Calculations on double perovskite InBa2SbO6 with r2SCAN yield a volume of 14.2 Å^3/atom.
With r2SCAN, we obtain for tetragonal Co3Ti2Lu (P4/mmm) a volume of 14.7 Å^3/atom.
With r²SCAN+rVV10, we obtain for SbPO4 (Cmcm) a volume of 13.5 Å^3/atom.
Calculations on trigonal ordered TlGaS1.5Te0.5 (P3m1) (under 1.5 GPa pressure) with r²SCAN+D3(BJ) yield a volume of 25.6 Å^3/atom.
Calculations on tetragonal Ru3Ti5 (P4/mmm) with AM05 yield a volume of 14.5 Å^3/atom.
Calculations on monoclinic Nb2HfSrO8 (C2/m) with r2SCAN yield a volume of 16.7 Å^3/atom.
With HSE12s+SOC, we obtain for hexagonal Al3Cu2PtZr3 (P-62m) a volume of 17.0 Å^3/atom.
With HSE06, we obtain for PdNi2AgIn2 (Cmmm) a volume of 18.0 Å^3/atom.
With r²SCAN+rVV10, we obtain for tetragonal W3HfTa (I4mm) a volume of 17.0 Å^3/atom.
With r2SCAN, we obtain for hexagonal Sn2Rh3Ca (P6mm) a volume of 19.9 Å^3/atom.
With MACE-MPA-0+D3(BJ) (machine-learned potential), we obtain for tetragonal ordered Ge0.5Si0.5C (P-4m2) (under 2.5 GPa pressure) a volume of 11.1 Å^3/atom.
Calculations on tetragonal ordered Li3Sb0.5As0.5 (P4/mmm) (superlattice with 1/1 periodicity) with WC yield a volume of 15.9 Å^3/atom.
Calculations on monoclinic Ac4N2Se2O (Cm) with PBEsol yield a volume of 27.8 Å^3/atom.
Calculations on orthorhombic GeS (Pnma) (+0.8% uniaxial strain along [001]) with r²SCAN+rVV10 yield a volume of 21.2 Å^3/atom. In experiments on unstrained GeS (Pnma), the volume is 20.48 Å³/atom (diffraction).
With optB88-vdW, we obtain for trigonal Pt2TiS2Se4 (P3m1) a volume of 21.5 Å^3/atom.
With PBEsol, we obtain for trigonal Pd2ZrLuSb2 (P-3m1) a volume of 19.8 Å^3/atom.
Calculations on orthorhombic Sn2Fe (Fmmm) with SevenNet-l3i5 (machine-learned potential) yield a volume of 19.2 Å^3/atom. Measurements on Sn2Fe (I4/mcm) find a volume of 18.97 Å³/atom (diffraction).
With PBEsol, we obtain for orthorhombic GaZnMn2Ge2 (Cmcm) a volume of 14.3 Å^3/atom.
With SevenNet-l3i5 (machine-learned potential), we obtain for CuZn5 (R32) (remark: doubtful: it relaxed to a cell whose proportions differ from the given one's by over 8%) a volume of 14.3 Å^3/atom.
With PBEsol, we obtain for monoclinic In4N2PAs (Cm) a volume of 20.7 Å^3/atom.
With HSE06, we obtain for monoclinic ordered Sr0.5Ca0.5Hg2 (Cm) a volume of 27.4 Å^3/atom.
Calculations on monoclinic ordered TaSi0.5Ge1.5 (C2) with r2SCAN yield a volume of 15.8 Å^3/atom.
Calculations on monoclinic AlInBAs3 (Cm) with PBEsol yield a volume of 20.9 Å^3/atom.
Calculations on cubic AuScCa2O6 (Fm-3m) with Hartree-Fock yield a volume of 12.6 Å^3/atom.